DFT results

compound & space group & functional & cell volume per atom [Å³ per atom] & experimental value \\
\hline
SnGeSi4O12 & C2 & rigid-ion Morse (force field) & 14.1 & - \\
MoTe2 & P21/m & r2SCAN+D3(BJ) & 25.6 & MoTe2 (P63/mmc): volume 24.96 Å³/atom (diffraction) \\